Calculated properties

Compound; Space group; Case; Functional; Remark; Result; experiment
LiZnAs; R-3m, #166; -; MACE-MPA-0 (machine-learned potential); doubtful: it includes the strain energy of another functional's geometry; ΔH_f -0.35 eV/atom; -
ZrCdCu; P-6m2; -; DFT-r2SCAN; doubtful; c-axis electron-phonon resistivity at room temperature 23.64 μΩ-cm; -
bcc K; -; +1% biaxial strain in the (001) plane; optPBE-vdW; -; "ρ_0λ within the basal plane 21.88 10⁻¹⁶ Ω m²; ρλ figure of merit for c-axis transport 21.91 10⁻¹⁶ Ω m²; strain energy per atom 0.164 meV atom⁻¹; average in-plane stress (tensile positive) 0.034 GPa"; -
Ca3PbS4; P4/mmm, #123; -; DFT-HSE06; -; "crystallographic density D_x 3.920 g cm⁻³; average nearest-neighbour interatomic distance 2.852 Å; unit-cell parameter a 4.087 Å; c 11.56 Å; ⟨d_NN⟩ (Pb site, 6-fold coordination) 2.913 Å"; -
Ti2W2Ru; I4/mmm, #139; -; PET-OMat-S (machine-learned potential); -; lowest optical phonon frequency at Γ (imaginary shown as negative) 113.1 cm^-1; -
Ga4AlSb5; Imm2, #44; -; DFT-HSE06; -; cell volume per atom 29.0 Å³ per atom; -
Cd3SnS4; I-42m; -; DFT-PBEsol; -; calculated E_g (direct) 1.641 eV; -
LaNiSb2; P4/nmm; -; r²SCAN+SOC; -; cell volume per atom 24.6 Å³ per atom; -
BaCaAu2Zn2; P-3m1, #164; -; optB88-vdW; -; ΔH_f -0.64 eV/atom; -
SnPS3; R-3, #148; -; rVV10; -; calculated energy band gap 1.40 eV; -
Hf2CuNi; Amm2, #38; on the lattice of Hf2PtNi; DFT (LDA); -; "density of states N(E) averaged over approximately E_F ± 0.2 eV 1.042 states/eV per atom; mean carrier speed at the Fermi energy 2.205 10⁵ m/s"; -
Ga3Al2As3P2; Cm, #8; -; GW (G₀W₀@PBEsol); -; calculated energy band gap 1.88 eV; -
ScAu2Sn; P4/mmm, #123; -; PET-OMat-S (machine-learned potential); -; cell volume per atom 20.2 Å³ per atom; -
orthorhombic ZnGeN2; Pna2_1, #33; +2% uniaxial strain along [100]; DFT-PBEsol; -; "lowest optical phonon frequency at Γ (imaginary shown as negative) 125.5 cm^-1; relative permittivity ε_r (electronic contribution, averaged over directions) 6.125; n_∞ (orientational average) 2.475"; ZnGeN2 (Pna21): refractive index = 2.34 (film, at 632.8 nm, in the basal plane, TM guided mode, assumed to be n_y)
CdI2-type HfSe2; -; -2.4% uniaxial strain along [11-20]; PET-OMAD-S+D3(BJ) (machine-learned potential); without LO-TO splitting; highest-frequency Γ mode without LO–TO splitting 228 cm^-1; -
ZnCdGa4O8; F-43m; -; PET-OMat-S (machine-learned potential); -; bulk modulus 157 GPa; -
VTiCN; R3m, #160; at 7.5 GPa; rSCAN; -; "density of states N(E) averaged over approximately E_F ± 0.2 eV 0.400 states/eV per atom; mean carrier speed at the Fermi energy 4.487 10⁵ m/s"; -
CdScInO4; Imma, #74; -; DFT-r2SCAN; -; cell volume per atom 13.5 Å³ per atom; -
Ru2PtCuAl2; C2, #5; -; DFT-PBEsol; without LO-TO splitting; highest-frequency Γ mode without LO–TO splitting 350 cm^-1; -
KAlSeS; C2; -; WC; -; cell volume per atom 31.9 Å³ per atom; -
PtPbSeTe; Amm2, #38; -; rVV10; -; cell volume per atom 26.1 Å³ per atom; -
L12 Ni3Ge; -; -; LDA+SOC; -; calculated energy band gap 0.00 eV; -
Mg5S4Se; R3m, #160; -; DFT-HSE06; -; calculated energy band gap 3.75 eV; -
CdAl2S4; R-3m, #166; -; evGW0@r²SCAN; -; calculated E_g (direct) 3.137 eV; CdAl2S4 (I-4): band gap = 3.82 eV (single crystal, 295 K, transmittance and reflectance)